DFT results

Task: estimate the DFT-r2SCAN result for monoclinic AlTa2Nb4 [C2/m, #12].
Answer: ρ_calc 10.17 g/cm3, mean nearest-neighbor separation 2.805 Å, a-axis length 10.22 Å, length of lattice vector b 3.431 Å, c lattice constant 7.225 Å and conventional unit-cell parameter β 101.3 deg

Q: What does MACE-MPA-0 (machine-learned potential) give for Hf4N [Cmce]?
A: The V/N is 18.5 A^3/atom.

Q: What does DFT-r2SCAN give for rhombohedral Al4Nb3C6 [R-3m, #166]?
A: The a-axis length is 3.257 Å, the c lattice constant is 47.77 Å, the ρ_calc is 5.205 g/cm3 and the mean nearest-neighbor separation is 2.066 Å.

Task: estimate the r2SCAN0 result for triclinic In2GaBNP3 [P1, #1] ((010) biaxial strain, ε = +2%).
Answer: calculated minimum direct band gap 1.545 eV

Q: What does DFT (LDA) give for Lu2Pt3PdGa2 [P3m1]?
A: The ΔEf is -1.04 eV per atom.

Q: What does DFT-PBEsol give for hexagonal ordered Hf0.75Ti0.25P [P-6m2, #187] (ordered P-6m2 structure with 50% unlike-atom pairs)?
A: The V/N is 16.9 A^3/atom.

Q: What does DFT-PBEsol give for LiTaRhTl [F-43m]?
A: The electron effective mass m* is 3.64 m0.

Task: estimate the HSE06@PBE result for monoclinic SnGeSi4N8 [Pm, #6] (ε_[100] = -0.5%, uniaxial).
Answer: calculated band gap 4.29 eV

Task: estimate the DFT-PBEsol result for tetragonal Sc3TiPd4 [I4/mmm, #139].
Answer: density of states N(E) averaged over approximately EF ± 0.2 eV 0.941 states/eV per atom

Q: What does RPA@r2SCAN give for orthorhombic Zr2RuSi2 [Immm, #71]?
A: The ΔEf is -0.89 eV per atom.

Q: What does PET-OMat-S (machine-learned potential) give for trigonal ZrRuSb [P31m, #157]?
A: The B0 is 136 GPa.

Q: What does DFT-HSE06 give for cubic FeF3 [Pm-3m, #221] (AFM ↑↓↑↓)?
A: The net magnetization is 0.00 μ_B/atom.

Q: What does DFT-PBEsol give for rhombohedral ZrB2C [R-3m, #166]?
A: The ΔEf is -0.42 eV per atom.

Q: What does DFT-HSE06 give for rhombohedral ScBi [R-3m, #166] (using the AmBi cell parameters)?
A: The density of states N(E) averaged over approximately EF ± 0.4 eV is 0.133 states/eV per atom.

Task: estimate the DFT (LDA) result for trigonal Zr3CN2 [P-3m1, #164] (remark: doubtful: it includes the strain energy of another functional's geometry).
Answer: ΔEf -1.66 eV per atom

Task: estimate the DFT-r2SCAN result for tetragonal AgAlPbTe4 [I-4, #82].
Answer: V/N 34.9 A^3/atom

Q: What does DFT-r2SCAN give for rhodochrosite (MnCO3) [R-3c, #167] (remark: doubtful)?
A: The hole effective mass (harmonic mean over directions) is 3.507 m0.

Q: What does EV93 give for monoclinic Hf3Zr3S2Se10 [Cm, #8]?
A: The calculated minimum direct band gap is 0.683 eV.

Task: estimate the r2SCAN+D3(BJ) result for orthorhombic VTe3 [Cmcm, #63] (at a pressure of 0.5 GPa).
Answer: V/N 24.3 A^3/atom

Task: estimate the DFT-r2SCAN result for orthorhombic HfZr3Mo2Si4 [Immm, #71].
Answer: ρ_calc 7.396 g/cm3, mean nearest-neighbor separation 2.558 Å, a-axis length 7.566 Å, length of lattice vector b 9.469 Å and c lattice constant 9.481 Å

Task: estimate the DFT-PBEsol result for defect chalcopyrite MnGa2Se4 (collinear uudd ordering).
Answer: net magnetization 0.00 μ_B/atom

Task: estimate the DFT-HSE06 result for rhombohedral LiGeP [R3m, #160] (remark: doubtful: it includes the strain energy of another functional's geometry).
Answer: ΔEf -0.35 eV per atom

Q: What does DFT-HSE06 give for hexagonal RbY2TlSe4 [P-6m2, #187]?
A: The electron effective mass m* is 0.68 m0.

Task: estimate the rVV10 result for NiSe2 [P63mc].
Answer: V/N 19.5 A^3/atom
Measurements on NiSe2 (Pa-3) find a volume of 17.67 Å³/atom (diffraction).